Simulation summary

orthorhombic LaOsAl$_{4}$ in Pmma by r2SCAN+rVV10 → density of states within about 0.4 eV of the Fermi level 0.386 states/eV per atom
rhombohedral silver oxide in R$\bar{3}$m, +1.2% biaxial strain in the (0001) plane by PET-MAD-S 1.6 (machine-learned potential) → volume 14.3 Å³ per atom; vs measured: unstrained Ag2O (Pn-3m): volume = 17.50 Å³/atom (diffraction)
tetragonal Sr$_{2}$PdH$_{4}$ in I4/mmm by r2SCAN → formation energy -0.63 eV per atom
bcc argon in Im$\bar{3}$m by LDA → volume 30.4 Å³ per atom